Compound & Theory & Remark & top zone-centre optical mode [cm^-1] & expt. \\
\hline
B1 LuN & DFT (PBEsol) & without LO-TO splitting & 220 & LuN (Fm-3m): highest zone-centre phonon = 273 cm⁻¹ (film, far-infrared FTIR) \\